DFT results

At the hybrid DFT (HSE06) level, a neutral Sn vacancy (2-fold site) in Bi2PdSn6 (P31m, No. 157) (vs. pure elements, 27 atoms/cell) (remark: doubtful: it includes the strain energy of another functional's geometry) shows a formation energy of 0.26 eV.
According to r2SCAN+D3(BJ), Al5GaIn2S4Se2Te2 (Cm, No. 8) (remark: doubtful) has a mean electron effective mass of 0.44 electron masses.
According to HSE06+D3, a sheet of Hf2SnSSe5 (Cm) (2 layers) has a mean distance to the nearest neighbour of 2.613 Å, a height between the outermost atoms of 9.574 Å and a mean spacing of the layers of 6.413 Å.
At the SevenNet-0 (machine-learned potential) level, La3Rh2Ga3 (P-62m) shows a formation energy of -0.72 eV per atom.
At the mBEEF level, a Te dopant on a Sb site in a sheet of OSbSe (1 of 10 replaced) (remark: doubtful: it includes the strain energy of another functional's geometry) shows a substitution energy of 1.58 eV.
At the DFT (PBEsol) level, a neutral Cr-on-Cu antisite defect in CrCuPt6 (Fm-3m, No. 225) (periodic cell with 32 atoms) (remark: doubtful) shows a net spin moment of the cell of 11.5 μB.
At the DFT (r2SCAN) level, a 2D sheet of S3SnTeZr (remark: doubtful: the cell and its end members may not have kept one structure) shows an energy of mixing from ZrSnTe4 and ZrSnS4 as such sheets of 12.02 meV/atom.
At the MACE-MPA-0 (machine-learned potential) level, a neutral Sn-on-Fe antisite defect in CoFeSn4 (I422, No. 97) (vs. pure elements, 24 atoms/cell) shows a formation energy of 1.76 eV.
At the DFT (PBEsol) level, a Br dopant on an O site (site 3 of 5) in Cr2H4K2MgO10 (P-1, No. 2) (1 of 20 replaced) shows a lattice constant a of 5.725 Å, a lattice constant b of 6.443 Å, a lattice constant c of 7.534 Å, a mean distance from the doped site to its 3 nearest neighbours of 2.402 Å and a change in volume per atom of 4.354 %.
According to rVV10, a neutral Br-on-Li antisite defect in Br6Li2Pd (P-31m, No. 162) (vs. pure elements, 27 atoms/cell) (remark: doubtful) has a formation energy of 4.43 eV.
At the HISS level, La2LuO6Sc (P-6m2, No. 187) shows a computed band gap of 5.65 eV.
At the DFT (r2SCAN) level, the (100) facet of Cu4Pt3 (C2/m, No. 12) (10.4-Å-thick slab) shows a mean distance to the nearest neighbour of 2.554 Å, a distance between the film's outermost nuclei of 9.462 Å and a shortest distance between two atoms of 2.526 Å.
According to HSE06+D3, AtBrMg (C2/m, No. 12) has a computed band gap of 3.53 eV.
According to HISS+SOC, a 2D sheet of H6Na2O6Pt (P-3, No. 147) (thickness of 2 layers) has an ionization potential of 6.47 eV.
At the hybrid DFT (HSE06) level, the (100) facet of IrLaRhSb2 (P4/nmm, No. 129) (6.8-Å-thick slab) shows a computed band gap of 0.00 eV.
According to TASK, the (100) facet of sodium copper trifluoride (Pnma, No. 62) (11.1-Å-thick slab) has a net magnetic moment of 0.20 μB per atom.
According to DFT (r2SCAN), a neutral Ru vacancy in RuIr3 (Pm-3m) (32-atom cell) has a mean outward shift of the defect site's first shell of neighbours of -0.006 Å and a largest shift of a host atom of 0.006 Å.
According to r2SCAN+SOC, a (001)-oriented slab of CoPt (thickness ~7 Å, Ni replacing the outermost Pt atoms) has a density of states within about 0.2 eV of the Fermi level of 1.458 states/eV per atom, a largest spin moment on one atom of 1.952 μB and a largest orbital moment on one atom, in size of 0.092 μB.
According to HISS, the (101) facet of GaKPo2 (I4/mcm, No. 140) (5.5-Å-thick slab) has an electron affinity of 2.56 eV.
According to HSEsol, the (001) facet of GePtSb (P21/c, No. 14) (11.7-Å-thick slab) (remark: doubtful: it includes the strain energy of another functional's geometry) has a surface energy of 1.08 J/m².
At the HSEsol level, the (110) facet of aluminum monoxycarbide (I-42d, No. 122) (4.7-Å-thick slab) shows a computed smallest direct gap of 1.664 eV.
According to hybrid DFT (HSE06), the (11-20) facet of Cd3SSe4Zn2 (R3m, No. 160) (8.3-Å-thick slab) has a mean distance to the nearest neighbour of 2.479 Å, a distance between the film's outermost nuclei of 7.029 Å and a shortest distance between two atoms of 2.396 Å.
At the DFT (PBEsol) level, a (110)-oriented slab of SeZr3 (with a thickness of about 8 Å) shows a lattice constant a of 5.333 Å, a lattice constant b of 15.50 Å, a mean distance to the nearest neighbour of 2.737 Å and a height between the outermost atoms of 5.808 Å.
At the r2SCAN+SOC level, the (101) facet of HfSiTi (P4/nmm, No. 129) (9.9-Å-thick slab) shows a work function of 3.15 eV.
At the DFT (PBEsol) level, Cd2Mg2Se3Te (R3m, No. 160) shows a lowest optical phonon at the zone centre (negative if imaginary) of 24.60 cm⁻¹.
According to hybrid DFT (HSE06), orthorhombic AlPdY (remark: doubtful: it includes the strain energy of another functional's geometry) has a formation energy of -1.03 eV per atom.
At the DFT (r2SCAN) level, the (100) facet of FePt2Zr5 (Pbam, No. 55) (7.2-Å-thick slab) shows a density of states within about 0.2 eV of the Fermi level of 0.622 states/eV per atom.
According to rSCAN, Ruddlesden–Popper O7Sr3Ti2 has a computed widest gap near the Fermi level of 2.292 eV and a computed gap between filled and empty levels of 2.292 eV. In the lab, it shows an optical gap of 3.22 eV (taken as an indirect gap, at an unstated temperature, by photocurrent spectroscopy).
According to DFT (LDA), the (11-20) facet of GdKS2 (R-3m, No. 166) (8.1-Å-thick slab) has a largest spin moment on one atom of 7.132 μB.
At the HISS level, the (100) facet of MoNi8 (I4/mmm, No. 139) (3.7-Å-thick slab) shows a computed band gap of 0.00 eV.
At the vdW-DF level, a Se dopant on a Te site (next to 3 Cd and 1 Zn) in Cd5Te6Zn (I222, No. 23) (1 of 12 replaced) shows a substitution energy of -0.35 eV.
At the DFT (PBEsol) level, As2Ca6Ni (P-62m, No. 189) shows a density of states within about 0.4 eV of the Fermi level of 0.542 states/eV per atom.